Q: What does PBE give for zinc-blende GaP (F-43m)?
A: The atomic volume is 21 A^3/atom.
Measurements on GaP (F-43m) find a volume of 20.24 Å³/atom (diffraction).

Q: What does LDA give for WMoIrAg (Pmm2) (+0.8% uniaxial strain along [100])?
A: The unit cell dimension a is 2.760 Å, the cell length b is 4.437 Å, the c-axis length is 4.879 Å, the theoretical density is 16.12 g/cm^3, the avg. NN distance r_NN is 2.734 Å and the minimum distance from Mo to its nearest neighbors is 2.731 Å.

Q: What does MACE-MPA-0 (machine-learned potential) give for 9R-zinc(II) sulfide?
A: The VRH shear modulus G is 30.80 GPa, the Young's modulus (Voigt–Reuss–Hill average) is 80.46 GPa, the stiffness matrix element C11 is 115.1 GPa, the stiffness matrix element C12 is 54.63 GPa, the stiffness matrix element C13 is 38.14 GPa and the stiffness matrix element C33 is 130.8 GPa.
Experiment gives ZnS (cubic, F-43m) a shear modulus of 33 GPa (polycrystal, 293 K, isotropic average from single-crystal data). Experiment gives ZnS (phase not stated) a Young's modulus of 75 GPa (polycrystal, CVD).

Task: estimate the PBE+D3(BJ) result for ReSSe (P63mc, #186).
Answer: formation energy -0.3 eV/atom

Q: What does PET-OMat-S (machine-learned potential) give for La3Au (P63/mmc)?
A: The frequency of the lowest Γ-point optical mode (negative values denote imaginary frequencies) is -56.50 cm^-1.

Q: What does PBE give for ErFe3C3 (P63/mmc)?
A: The unit cell dimension a is 3.261 Å and the c-axis length is 16.25 Å.

Task: estimate the PBE result for Ta3CN2 (Imm2, #44) (applied [001]–[100] shear of +1.12%).
Answer: theoretical band gap E_g 0.0 eV

Task: estimate the PBEsol result for WTa3C4 (Pmmm, #47).
Answer: N(E) within ~0.2 eV of E_F 0.349 states/eV per atom

Task: estimate the r2SCAN+rVV10 result for AgW3 (Cmmm, #65) (at 4.5 GPa).
Answer: N(E) within ~0.2 eV of E_F 0.579 states/eV per atom and Fermi-surface average of v_F 5.515 10⁵ m/s

Task: estimate the PBEsol result for TaAs2 (C2/m) (-0.8% biaxial strain in the (010) plane).
Answer: ΔE vs. the undeformed cell 2.644 meV/atom and average in-plane stress (tensile positive) -2.874 GPa

Q: What does LAK give for VMg7 (I4/mmm, #139) (remark: doubtful: it includes the strain energy of another functional's geometry)?
A: The formation energy is 0.1 eV/atom.

Q: What does PET-OMat-S+D3(BJ) (machine-learned potential) give for InScN2 (P3m1, #156)?
A: The formation energy is -1.0 eV/atom.

Q: What does PBE give for inverse trirutile WCr2O6 (P42/mnm, #136) (ferromagnetic) (remark: doubtful: it includes the strain energy of another functional's geometry)?
A: The formation energy is -2.1 eV/atom.

Task: estimate the HSE06@PBE result for W2MoO9 (P-3m1).
Answer: theoretical minimum direct band gap 2.152 eV

Q: What does PBEsol give for PbSi2N4 (Cc, #9)?
A: The conduction-band effective mass is 0.25 m₀.

Q: What does PBEsol give for Al2Zr5C3 (R-3m, #166) ((11-20)-plane biaxial strain: +1.6%)?
A: The N(E) within ~0.2 eV of E_F is 0.312 states/eV per atom, the ΔE vs. the undeformed cell is 7.745 meV/atom and the average in-plane stress (tensile positive) is 4.676 GPa.